Computed values

formula	symmetry	system	method	result	measured
Na2ThBr6	P-31m, trigonal	-	rVV10	calculated smallest direct gap 3.794 eV	-
double perovskite Ba2ScTaO6	Fm-3m, cubic	-	DD-RSH-CAM	calculated smallest direct gap 5.940 eV	band gap = 4.66 eV (powder, diffuse reflectance)
Sb4S5	P2_1, monoclinic	-	DD-RSH-CAM	calculated smallest direct gap 2.414 eV	-
ZrIrP	F-43m	-	HSE06	calculated smallest direct gap 1.604 eV	-
Sc2O2Se	P-3m1, trigonal	-1% axial strain in the [0001] direction	LC-ωPBE	calculated smallest direct gap 7.677 eV; energy relative to the unstrained cell 1.005 meV/atom; uniaxial stress, positive in tension -2.126 GPa	-
Lu2C3N6	C2/m, monoclinic	with the lattice vectors of Y2C3N6	AM05	calculated smallest direct gap 2.703 eV	-
SiO2	Cc, monoclinic	-	HSE06@PBE	calculated smallest direct gap 7.424 eV	SiO2 (P42/mnm): optical gap = 8.75 eV (single crystal, 290 K, optical absorption threshold)
wurtzite AlSb	P6_3mc, hexagonal	biaxially strained by -1.5% in the (0001) plane	LDA	calculated smallest direct gap 1.201 eV	unstrained AlSb (F-43m): smallest direct gap = 2.2 eV